| Formula | Symmetry | System | Method | Result | experiment |
|---|---|---|---|---|---|
| Ga4Al5Sb9 | P3m1 | H interstitial (H_i) | r²SCAN+rVV10, against HSE06's band edges | deepest defect energy level (above the VBM or below the CBM, whichever is closer) 0.33 eV; donor energy level below the bottom of the conduction band 0.80 eV; acceptor level above the VBM 0.33 eV; defect formation energy of interstitial hydrogen in the +1 charge state for EF at the top of the valence band 1.53 eV | - |
| DyAlO3 | Pnma | - | r²SCAN+rVV10 | ρ 7.83 g/cc; signed distance to the hull of all other phases (positive above) -26 meV atom⁻¹ | density = 7.702 g/cm³ (perovskite, from unit-cell volume) |
| Y6NiGa3Ge2 | P21/m | (001) surface plane | RPBE | adsorption energy of intact N2 (RPBE) -1.79 eV | - |
| ScCl2 | P63/mmc | - | DFT-HSE06 | computed direct band gap 1.57 eV | - |
| CaIrO3 | P21/m | - | DFT-r2SCAN | maximum on-site magnetic moment 0.46 Bohr magnetons; μ0M 0.20 T; magnitude of the spin polarisation P at the Fermi energy 84 %; energy of the lowest non-ferromagnetic order relative to the ferromagnetic state 6 meV per magnetic atom | CaIrO3 (Cmcm): saturation moment per atom = 0.008 μB (polycrystal, 5 K, SQUID magnetometry) |
| Mg3CdZn2As4 | P42mc | - | DFT-r2SCAN | B0 56 GPa | - |
| x-Ca2SiO4 | - | - | DFT-r2SCAN | B0 78 GPa | - |
| TaW2B2 | P4/mbm | (111) surface plane | DFT-r2SCAN | surface formation energy 2.9 J/m² | - |
| Mg4Ti15ReN20 | P4/m | - | DFT-r2SCAN | volume per atom 9 Å³ per atom | - |
| L12 Ti3Al | Pm-3m | - | DFT-r2SCAN | shear modulus of elasticity 68 GPa; elastic modulus 169 GPa | Ti3Al (P63/mmc): shear modulus = 59 GPa, Young's modulus = 145 GPa (polycrystal, 298 K, stoichiometric binary) |
| In | P-6m2 | - | r²SCAN+rVV10 | ρ 6.95 g/cc; signed distance to the hull of all other phases (positive above) 45 meV atom⁻¹; E_coh 2.60 eV/atom; density of states at the Fermi energy 0.47 per eV per atom | In (I4/mmm): cohesive energy = 243.3 kJ/mol (enthalpy of atomization at 298 K); In (face-centred tetragonal, I4/mmm): density = 7.3 g/cm³ (293 K) |
| Ti5NiCd2 | P4mm | - | DFT-r2SCAN | B0 107 GPa | - |
| wurtzite SiC | - | H interstitial (H_i) | the study of a defect (r²SCAN, against HSE06's band edges) | defect formation energy for a midgap Fermi level, minimized over the allowed atomic chemical potentials 3.00 eV | - |
| ZrPt2Sn3 | Pn-3m | - | DFT-HSE06 | computed bandgap energy 0.0 eV | - |
| Sc4InSe6 | Cmcm | - | DFT-HSE06 | computed bandgap energy 0.0 eV | - |
| InGaTe2 | Pnma | - | r²SCAN+rVV10 | magnetization M 0.0 Bohr magnetons per atom | - |
| Ti2Al5Si | P-4m2 | - | DFT-r2SCAN | average energy of a set of vacancies 1.75 eV | - |
| BaBeGeO4 | P63 | - | DFT-r2SCAN | formation energy per atom -2.6 eV/atom | - |
| Li3ScO3 | P1 | - | r²SCAN+rVV10 | formation energy per atom -2.7 eV/atom | - |
| Nb4Fe5Ni2Si | C2/m | (101) surface plane | DFT-r2SCAN | vacuum work function 4.0 eV | - |
| CuGa2Al(NH3)Se5 | Pmn21 | - | rev-vdW-DF2 | ρ 4.33 g/cc; signed distance to the hull of all other phases (positive above) 15 meV atom⁻¹ | - |
| Co16Si15As | P1 | - | DFT-r2SCAN | magnetization M 0.0 Bohr magnetons per atom | - |
| Li2Zr4O3 | R-3m | - | a learned potential, on slabs that it relaxed and DFT didn't | ⟨γ⟩_Wulff (MLIP-relaxed slabs, not DFT-relaxed) 1.02 J/m²; Wulff area fraction of the main facet family from slabs relaxed with a machine-learning potential but not with DFT 58 %; Wulff shape flatness (MLIP-relaxed slabs, no DFT relaxation) 2.86; Wulff shape elongation (MLIP-relaxed slabs, no DFT relaxation) 1; Wulff particle sphericity Ψ (surface slabs relaxed by a machine-learning force field, not DFT) 0.76 | - |
| Na4MgIn2GeSe2S6 | P2/m | - | r²SCANh | formation energy per atom -1.1 eV/atom | - |